Computed values

Q: What does hybrid DFT (HSE06) give for Zr$_3$Ru$_3$Ir$_3$Al$_2$In in Imm2?
A: The V/N is 15.8 Å3/atom.

Q: What does HSE06+BSE give for SrO$_2$ (strontium peroxide) in Cmcm?
A: The binding energy E$_b$ of the lowest-energy direct exciton is 2.595 eV.

Task: estimate the hybrid DFT (HSE06) result for La$_2$Ag$_2$SiZn in P3m1.
Answer: calculated electronic band gap 0.00 eV

Q: What does r2SCANh give for B1 aluminum nitride ((001) in-plane biaxial strain of -1.2%)?
A: The calculated smallest valence-to-conduction band gap at the same k-point is 7.496 eV.
As measured, AlN (F-43m) has a smallest direct gap of 5.93 eV (film, spectroscopic ellipsometry).